Simulation summary

We ran r²SCAN on PtCu3Al6 (P3m1) (+1.2% biaxial strain in the (0001) plane) and found that its lattice constant a is 4.206 Å, its lattice constant c is 9.958 Å, its density is 5.959 g/cm³, its mean distance to the nearest neighbour is 2.463 Å, its shortest distance from Al to its first shell of neighbours is 2.413 Å and its longest distance from Al to its first shell of neighbours is 3.071 Å.

We ran r2SCAN+rVV10 on Ti₂STe₃ (Pm) and found that its lattice constant a is 6.398 Å, its lattice constant b is 3.677 Å, its lattice constant c is 6.596 Å, its density is 5.464 g/cm³, its mean distance to the nearest neighbour is 2.592 Å and its β of the conventional cell is 90.84 °.

We ran HSE06+D3 on Al₆Se₅S (P3m1) (ε_biax = +1.5% in the (0001) plane) and found that its lattice constant a is 3.759 Å, its lattice constant c is 24.72 Å, its density is 3.232 g/cm³, its mean distance to the nearest neighbour is 2.433 Å, its shortest distance from Se to its first shell of neighbours is 2.447 Å and its longest distance from Se to its first shell of neighbours is 2.447 Å.

Measurements on SnS2 (P-3m1) at ambient pressure find a density of 4.5 g/cm³ (288 to 298 K). We ran HSE06 on SnS2 (Fd-3m) (at 1 GPa) and found that its lattice constant a is 10.34 Å, its density is 4.395 g/cm³, its mean distance to the nearest neighbour is 2.556 Å, its shortest distance from Sn to its first shell of neighbours is 2.556 Å, its longest distance from Sn to its first shell of neighbours is 2.556 Å and its change in volume is -2.137 %.

When Pb₅HgS₆ (C2/m) (ε_biax = -1.6% in the (001) plane) is calculated with HSE06, the lattice constant a is 7.146 Å, the lattice constant b is 12.20 Å, the lattice constant c is 7.398 Å, the density is 7.801 g/cm³, the mean distance to the nearest neighbour is 2.812 Å and the shortest distance from Pb to its first shell of neighbours is 2.831 Å.

When Hf₄NbC₅ (I4/m) is calculated with r²SCAN, the lattice constant a is 7.278 Å, the lattice constant c is 4.607 Å, the density is 11.80 g/cm³ and the mean distance to the nearest neighbour is 2.286 Å.

When W₃Se₄STe (Cm) (at 2 GPa) is calculated with r2SCAN+D3(BJ), the lattice constant a is 12.98 Å, the lattice constant b is 3.300 Å, the lattice constant c is 10.11 Å, the density is 9.393 g/cm³, the mean distance to the nearest neighbour is 2.500 Å and the shortest distance from Te to its first shell of neighbours is 2.703 Å.

When RuNiCu (Imm2) (+0.8% uniaxial strain along [010]) is calculated with r²SCAN, the lattice constant a is 2.522 Å, the lattice constant b is 3.666 Å, the lattice constant c is 7.769 Å, the density is 10.32 g/cm³, the mean distance to the nearest neighbour is 2.522 Å and the shortest distance from Cu to its first shell of neighbours is 2.522 Å.

When Ga5AlAs4Sb2 (P3m1) is calculated with r²SCAN, the lattice constant a is 4.107 Å, the lattice constant c is 20.36 Å, the density is 5.130 g/cm³, the mean distance to the nearest neighbour is 2.490 Å, the shortest distance from Al to its first shell of neighbours is 2.492 Å and the longest distance from Al to its first shell of neighbours is 2.677 Å.

When Cd₂STe (R3m) (R3m ordered phase, 25% dissimilar pairs) is calculated with HSE06, the lattice constant a is 4.398 Å, the lattice constant c is 43.26 Å, the density is 5.288 g/cm³ and the mean distance to the nearest neighbour is 2.647 Å.

In experiments on RuAl2 (orthorhombic TiSi2 type, Fddd), a = 8.011, b = 4.716, c = 8.788 Å (ceramic, powder XRD, on the paper's own axes). In experiments on unstrained RuAl2 (Fddd), the density is 6.206 g/cm³ (X-ray). When RuAl2 (Fddd) (+1.2% uniaxial strain along [010]) is calculated with HSE06, the lattice constant a is 4.684 Å, the lattice constant b is 8.061 Å, the lattice constant c is 8.730 Å, the density is 6.248 g/cm³, the mean distance to the nearest neighbour is 2.557 Å and the shortest distance from Ru to its first shell of neighbours is 2.557 Å.

We ran r²SCAN on PbGe₂SSe₂ (Imm2) (at 6 GPa) and found that its lattice constant a is 3.890 Å, its lattice constant b is 5.614 Å, its lattice constant c is 12.13 Å, its density is 6.799 g/cm³, its mean distance to the nearest neighbour is 2.663 Å and its shortest distance from S to its first shell of neighbours is 2.721 Å.

We ran r²SCAN on CdZn₇S₆Se₂ (P3m1) and found that its lattice constant a is 3.892 Å, its lattice constant c is 25.64 Å, its density is 4.545 g/cm³ and its mean distance to the nearest neighbour is 2.357 Å.

We ran r²SCAN on Zn₃SeTe₂ (Cc) and found that its lattice constant a is 7.303 Å, its lattice constant b is 12.65 Å, its lattice constant c is 7.298 Å, its density is 5.541 g/cm³, its mean distance to the nearest neighbour is 2.524 Å and its β of the conventional cell is 109.4 °.

We ran r²SCAN on Mo₃Pt₅ (Pmm2) (+3.6% uniaxial strain parallel to [100]) and found that its lattice constant a is 4.090 Å, its lattice constant b is 5.438 Å, its lattice constant c is 5.567 Å, its density is 16.94 g/cm³, its mean distance to the nearest neighbour is 2.643 Å and its shortest distance from Pt to its first shell of neighbours is 2.671 Å.

We ran r²SCAN on CoNi₄Si₁₀ (C2/m) (-2% uniaxial strain parallel to [001]) and found that its lattice constant a is 12.54 Å, its lattice constant b is 3.810 Å, its lattice constant c is 9.083 Å, its density is 5.036 g/cm³, its mean distance to the nearest neighbour is 2.285 Å and its shortest distance from Ni to its first shell of neighbours is 2.282 Å.